| Crystal | Symmetry | System | observed | Method | Remark | Result |
|---|---|---|---|---|---|---|
| Al2CuIr | P4/mmm | at 4 GPa | - | DFT (PBEsol) | without LO-TO splitting | top zone-centre optical mode 413 cm^-1 |
| ZrTiPd2Sn2 | P-4m2 | at 2 GPa | - | DFT (r2SCAN) | - | cell volume per atom 20.3 A^3/atom |
| 2H-ScCuO2 | P63/mmc | at 3 GPa | - | LAK | doubtful | hole effective mass mh* harmonically averaged over directions 5.259 m_e |
| HfN4Nb2Ta | P3m1 | P3m1 order with 10% unlike pairs | - | PET-OMat-S (machine-learned potential) | - | modulus of rigidity (Hill average) 163.7 GPa; Young's modulus (Voigt–Reuss–Hill average) 418.5 GPa; highest Γ-point phonon frequency of the simulation cell 654.0 cm^-1; configurational energy relative to the ordered P-6m2 structure containing 40% unlike pairs 2.509 meV atom⁻¹ |
| CN4Ti3V2 | R3m | - | - | PET-MAD-S 1.6 (machine-learned potential) | - | bulk modulus B 268 GPa |
| Al8C3Si3 | Cm | +2% biaxial strain in the (001) plane | - | PET-OMat-S (machine-learned potential) | - | cell volume per atom 16.4 A^3/atom |
| K2Mg5Sn3 | I4/mmm | - | - | rSCAN | doubtful: it includes the strain energy of another functional's geometry | formation energy from the elements -0.26 eV per atom |
| HfS4V | - | two-dimensional (2D) nanosheet, +1.6% uniaxial strain in its plane, at right angles to a shortest lattice vector | - | DFT (LDA) | - | magnetization M 0.15 μ_B/atom |
| W | Im-3m | - | volume = 15.85 Å³/atom (diffraction) | GFN1-xTB (tight binding) | - | cell volume per atom 17.1 A^3/atom |
| GeHfO8Zr2 | P1 | -0.75% uniaxial strain along [100] | - | DFT (PBE) | - | longest center-to-vertex distance in the Ge coordination polyhedron 1.945 angstrom; mean ε_trans 0.197 % |
| ferroelectric LiNbO3 | R3c | -1.5% biaxial strain in the (10-10) plane | unstrained LiNbO3 (R3c): volume = 10.55 Å³/atom (diffraction) | PET-OMat-S (machine-learned potential) | - | cell volume per atom 10.8 A^3/atom |
| CoFe2Pd | Pmmm | -0.5% biaxial strain in the (010) plane | - | MACE-MPA-0 (machine-learned potential) | - | cell volume per atom 12.8 A^3/atom |